DFT results

In2NP in P3m1, +1.6% biaxial strain parallel to (10-10) by LDA => volume 20.1 Å³/atom
InGa5Al2N8 in I-4m2, -0.5% biaxial strain in the (001) plane by PBEsol => volume 11.6 Å³/atom
Sn2CuAu in P3m1 by optB88-vdW => volume 21.7 Å³/atom
ordered Mg0.5Zn0.5Se in P63mc by PET-OMat-S (machine-learned potential) => volume 25.3 Å³/atom
Ti3Sc4O12 in R-3 by PBE => volume 10.9 Å³/atom
Sn6Cu5Au in P-3m1, ε_[0001] = +0.75%, uniaxial by PET-OMat-S (machine-learned potential) => volume 20.2 Å³/atom
TlAsGe2N4 in I-4, at 4 GPa by LDA => volume 13.1 Å³/atom
ordered Sc0.875Ga0.125N in P-6m2 by PBEsol => volume 12.9 Å³/atom
NiRb2Te2 in Immm, ε_[010] = +2%, uniaxial by r2SCAN+rVV10 => volume 33.4 Å³/atom
Co12FeMn3 in P4/mmm by LDA => volume 9.8 Å³/atom
ordered Ti5Ge2.5Si0.5 in Amm2, +1% biaxial strain parallel to (100) by PET-OMAD-S (machine-learned potential) => volume 15.8 Å³/atom
WHfN2 in P-6m2 by MACE-MPA-0 (machine-learned potential) => volume 10.8 Å³/atom
AlGa2InO6 in R3, R3 configuration, 23% heteroatomic pairs by PBE => volume 10.5 Å³/atom
cubic strontium titanate in Pm-3m by PW91 => volume 12.2 Å³/atom [measured: volume = 11.91 Å³/atom (diffraction)]
Ru2RbGe2 in Fddd by PBE => volume 22.3 Å³/atom
thortveitite-type In2Ge2O7 in C2/m by PET-OMAD-S (machine-learned potential) => volume 13.0 Å³/atom [measured: volume = 12.73 Å³/atom (300 K, diffraction)]
ordered CdSe0.25Te0.75 in Pmm2, -4.5% biaxial strain parallel to (100) by Stillinger-Weber (force field) => volume 30.6 Å³/atom
HfSi2O6 in C222 by PBE => volume 17.3 Å³/atom
ZnSn3O4 in P4mm by LDA => volume 16.3 Å³/atom
La4O4SSe in P2/m by RPBE => volume 21.0 Å³/atom
wurtzite GaN in P63mc, +3% biaxial strain in the (11-20) plane by PET-MAD-S 1.6 (machine-learned potential) => volume 11.9 Å³/atom [measured: unstrained GaN (P63mc): volume = 11.52 Å³/atom (diffraction)]
SnMg2SiN4 in I-42m by PET-OMat-S+D3(BJ) (machine-learned potential) => volume 12.1 Å³/atom
W2Pb6O10Br3Cl in Amm2 by PBE => volume 20.1 Å³/atom
Ni2YGe2 in I4/mmm by r2SCAN => volume 15.9 Å³/atom